{"compound": "orthorhombic TiRu₂NiAl₂", "space_group": "Cmmm", "system": "on the lattice of TiRu2RhAl2", "method": "optB86b-vdW", "average DOS within approximately ±0.2 eV of the Fermi level [states/eV per atom]": 0.276}
{"compound": "tetragonal BaMg₂Ge₂", "space_group": "I4/mmm", "system": "on the lattice of BaMg2Au2", "method": "HSE03+SOC", "calculated VBM–CBM gap [eV]": 0.00}
{"compound": "K3ScNb2O8", "space_group": "P-3m1", "method": "r²SCAN+D3(BJ)-ATM", "remark": "without LO-TO splitting", "maximum zone-center phonon frequency (no LO-TO splitting) [cm⁻¹]": 905}
{"compound": "orthorhombic strontium orthostannate (Sr₂SnO₄)", "space_group": "Cmce", "method": "r²SCAN+D3(BJ)", "atomic volume [Å^3/atom]": 14.7}
{"compound": "cubic NaAg₃ZrSe₄", "space_group": "P4̄3m", "system": "-2% biaxial strain in the (111) plane", "method": "DFT-PBEsol", "atomic volume [Å^3/atom]": 26.5}
{"compound": "tetragonal CdZn₄STe₄", "space_group": "I4̄", "method": "DFT-r2SCAN", "calculated VBM–CBM gap [eV]": 1.65}
{"compound": "Sr2Fe2OS2Cl2", "space_group": "I4/mmm", "system": "+2% uniaxial strain along [001], other dimensions held", "method": "optB86b-vdW", "average DOS within approximately ±0.2 eV of the Fermi level [states/eV per atom]": 0.391, "spin polarization around the Fermi energy [%]": -82.20, "largest atomic spin magnetic moment [μB]": 3.468}
{"compound": "rhombohedral Lu₄S", "space_group": "R3̄m", "system": "on the lattice of Sc4S", "method": "r²SCAN+SOC", "average DOS within approximately ±0.2 eV of the Fermi level [states/eV per atom]": 0.916}
{"compound": "tetragonal AlLa₂", "space_group": "P4/mmm", "method": "r²SCAN+D3(BJ)", "atomic volume [Å^3/atom]": 30.0}
{"compound": "tetragonal BaMn₂Bi₂", "space_group": "I4/mmm", "system": "at 1 GPa", "method": "DFT-r2SCAN", "a-axis length [angstrom]": 4.474, "unit-cell parameter c [angstrom]": 14.61, "theoretical density [g/cm³]": 7.554, "nearest-neighbor distance averaged over all atoms [angstrom]": 3.000, "minimum first-shell distance around Mn [angstrom]": 2.823, "first-shell Mn bond distance (max.) [angstrom]": 3.164, "expt.": "BaMn2Bi2 (ThCr2Si2-type tetragonal, I4/mmm) at ambient pressure: a = 4.49, c = 14.687 Å (300 K, powder XRD)"}
{"compound": "tetragonal silicon tetrabromide (SiBr₄)", "space_group": "I4̄2m", "system": "at 1 GPa", "method": "HSE06+D3", "atomic volume [Å^3/atom]": 32.4, "expt.": "SiBr4 (P21/c) at ambient pressure: volume 33.91 Å³/atom (147 K, diffraction)"}
{"compound": "cubic LuSeCl", "space_group": "F4̄3m", "method": "DFT-r2SCAN", "formation energy from the elements [eV/atom]": -2.08}
{"compound": "orthorhombic InGa₃Al₂As₆", "space_group": "Pmm2", "method": "DFT-r2SCAN", "bulk modulus [GPa]": 71}
{"compound": "orthorhombic NiCd", "space_group": "Pnma", "method": "rev-vdW-DF2", "average DOS within approximately ±0.2 eV of the Fermi level [states/eV per atom]": 0.623}
{"compound": "tetragonal TiSn", "space_group": "I4/mmm", "method": "SevenNet-l3i5 (machine-learned potential)", "atomic volume [Å^3/atom]": 21.0}
{"compound": "orthorhombic BaInZn₂Ge", "space_group": "Imm2", "method": "DFT-PBEsol", "average DOS within approximately ±0.2 eV of the Fermi level [states/eV per atom]": 0.268, "polycrystalline shear modulus in the Voigt-Reuss-Hill approximation [GPa]": 34.83, "Young's modulus (Voigt–Reuss–Hill average) [GPa]": 85.89, "ħω_p (directional average) [eV]": 3.942, "ρ0λ averaged over transport directions [10⁻¹⁶ Ω m²]": 24.14, "ν (Hill average)": 0.233}